First-principles data

HfO2 in Pca21, -1.5% biaxial strain in the (001) plane
functional: DFT-PBE
V/N: 11.2 Å3/atom
experiment: unstrained HfO2 (P21/c): volume = 11.53 Å³/atom (diffraction)

Hf4Co7Ge6 in Im-3m
functional: DFT-PBEsol
V/N: 13.6 Å3/atom

ordered Ge0.5Si0.5O2 in F-43m, at 5 GPa
functional: rigid-ion Morse (force field)
V/N: 18.2 Å3/atom

RuCoAl2 in P4/mmm, -2.4% biaxial strain in the (001) plane
functional: SevenNet-l3i5 (machine-learned potential)
V/N: 12.4 Å3/atom

Fe6TeSe5 in R3, at 8 GPa
functional: PET-OMat-S (machine-learned potential)
V/N: 14.4 Å3/atom

V2InC in P63/mmc, +1.5% uniaxial strain along [1-100]
functional: DFT-PBE
V/N: 13.6 Å3/atom

PdB in Pnma
functional: CHGNet 0.3.0 (machine-learned potential)
V/N: 10.7 Å3/atom

Ca2NCl in R-3m, -2% uniaxial strain along [0001]
functional: PBE+D3(BJ)
V/N: 18.4 Å3/atom

B27 TiSi
functional: DFT-r2SCAN
V/N: 14.8 Å3/atom

AuPAsBr in R3m
functional: PBE+D3(BJ)
V/N: 24.1 Å3/atom

InGa3P4 in Cm
functional: DFT-PBE
V/N: 22.4 Å3/atom

Sr2NbSnO6 in P4/mmm
functional: SevenNet-0 (machine-learned potential)
V/N: 14.0 Å3/atom

Cu2ZnPbS4 in Pmn2_1
functional: DFT-PBEsol
V/N: 20.2 Å3/atom

SnSi3C2Ge2 in Pmm2
functional: MACE-MPA-0 (machine-learned potential)
remark: doubtful: it relaxed to a cell whose proportions differ from the given one's by over 8%
V/N: 16.6 Å3/atom

NbS2 in R3m, at 8 GPa
functional: DFT (LDA)
V/N: 16.3 Å3/atom

ordered Cd0.5Hg0.5Te0.875Se0.125 in P3m1, +1.6% biaxial strain in the (10-10) plane
functional: Stillinger-Weber (force field)
V/N: 33.6 Å3/atom

Ge2BiGaS5 in P3m1
functional: DFT (LDA)
remark: doubtful: it relaxed to a cell whose proportions differ from the given one's by over 8%
V/N: 19.7 Å3/atom

Cu4Mn4PAs3 in Amm2, -1% biaxial strain in the (001) plane
functional: MACE-MPA-0 (machine-learned potential)
remark: not the ground state
V/N: 13.8 Å3/atom

MgCu2O3 in P3m1, at 16 GPa
functional: DFT-PBEsol
V/N: 10.3 Å3/atom
experiment: MgCu2O3 (Pmmn) at ambient pressure: volume = 9.94 Å³/atom (diffraction)

Mn3Co3Sn2 in Amm2, -1% biaxial strain in the (001) plane
functional: DFT-r2SCAN
remark: doubtful
V/N: 14.8 Å3/atom

ordered In0.4Ga0.6As in R3m, -2% biaxial strain in the (0001) plane
functional: GFN1-xTB (tight binding)
V/N: 24.2 Å3/atom

ordered NiGe0.25Si0.75 in Pm, +1% biaxial strain in the (001) plane
functional: DFT-PBE
V/N: 12.7 Å3/atom

Ba2HgFeS4 in P4/mmm
functional: SevenNet-l3i5 (machine-learned potential)
V/N: 29.6 Å3/atom

RuAl2 in I4/mmm
functional: DFT-PBEsol
V/N: 13.7 Å3/atom

Ba3ZrTi2O9 in P4/mmm
functional: DFT-PBEsol
V/N: 13.3 Å3/atom

willemite-II Si3N4 in I-43d, -0.5% biaxial strain in the (111) plane
functional: DFT-PBE
V/N: 9.7 Å3/atom
experiment: unstrained Si3N4 (P63/m): volume = 10.40 Å³/atom (295 K, diffraction)

ScPtSn2 in P4/mmm
functional: MACE-MPA-0 (machine-learned potential)
V/N: 20.5 Å3/atom

orthorhombic tridymite (SiO2) in C2221
functional: PET-OMAD-S (machine-learned potential)
V/N: 15.4 Å3/atom
experiment: volume = 15.08 Å³/atom (diffraction)

ordered PtGe0.5Si0.5 in Pmma, +1% biaxial strain in the (001) plane
functional: DFT-r2SCAN
V/N: 15.5 Å3/atom

ordered In0.6Al0.4N in R3m
functional: DFT-PBE
V/N: 13.8 Å3/atom

ordered Sn0.25Ge0.5Si0.25O2 in Cmm2, -2% biaxial strain in the (001) plane
functional: DFT-PBE
V/N: 9.7 Å3/atom

rocksalt LuS in Fm-3m
functional: DFT-r2SCAN
V/N: 19.2 Å3/atom
experiment: volume = 19.21 Å³/atom (diffraction)